DFT results

Compound; Space group; System; experimental value; Theory; Remark; Result
Co2Ga2Sn; No. 164; neutral vacant Co site, periodic cell with 30 atoms; -; r²SCAN; -; DOS within ~0.4 eV of EF 0.640 states/eV per atom
HfS7SeZr3; No. 156; -; -; r²SCAN+D3(BJ); -; "length of lattice vector a 3.671 Å; unit-cell parameter c 23.55 Å"
HfN5Zr5; No. 2; substitutional Nb on the Zr site (site 3 of 3), sublattice concentration 1/15; -; HSE; -; DOS within ~0.4 eV of EF 0.313 states/eV per atom
wolframite-type MgO4W; No. 13; substitutional P on the O site (next to 1 W), sublattice concentration 1/16; undoped MgO4W (P2/c): band gap = 4.95 eV (77 K, excitation threshold of thermally stimulated luminescence); HSE; -; "calculated largest gap near EF 1.891 eV; calculated energy gap between occupied and unoccupied states 1.891 eV; cell spin magnetic moment 1 μ_B"
CuAu-ordered CuInS2; -; -; CuInS2 (I-42d): formation enthalpy = -222 kJ/mol (give or take 0.034, from 902 to 1,110 K, by Knudsen-cell mass spectrometry); r²SCAN-L; doubtful: it includes the strain energy of another functional's geometry; formation enthalpy -0.62 eV/atom
HfN2Zr3; No. 164; neutral vacant N site (next to 2 Hf and 4 Zr), periodic cell with 36 atoms; -; r²SCAN; -; DOS within ~0.4 eV of EF 0.663 states/eV per atom
(001) BaMgS2 surface; No. 59; d_slab = 9.4 Å; -; GGA-PBEsol; -; surface energy 0.42 J m-2
(010) GeMg2O6Si surface; No. 14; d_slab = 10.1 Å; -; HSE; -; calculated lowest direct bandgap 4.654 eV
FePt2; P-62m; -; -; r²SCAN; -; volume 14.4 Å3/atom
Ru6TaTi5; No. 71; -; -; HSE; -; DOS within ~0.4 eV of EF 0.219 states/eV per atom
FeN2; No. 58; substitutional Zn on the Fe site, sublattice concentration 1/8; -; HSEsol; -; DOS within ~0.4 eV of EF 0.131 states/eV per atom
As2La6P3S; No. 12; neutral As on the P site (site 2 of 2), relative to the pure elements, supercell of 36 atoms; -; HSE; doubtful: it includes the strain energy of another functional's geometry; E_f 0.00 eV
BiCo3La3; No. 176; -; -; SevenNet-l3i5 (machine-learned potential); without LO-TO splitting; maximum zone-center phonon frequency (no LO-TO splitting) 290 1/cm
B2Fe4MnP; No. 69; substitutional Cr on the Mn site, sublattice concentration 1/4; -; GGA-PBEsol; -; substitution energy 0.35 eV
AgCsKSb; No. 40; neutral vacant K site, relative to the pure elements, supercell of 32 atoms; -; GGA-PBEsol; -; E_f 1.45 eV
Ga2Nb2Ti; No. 127; -; -; MACE-MPA-0 (machine-learned potential); -; B0 161 GPa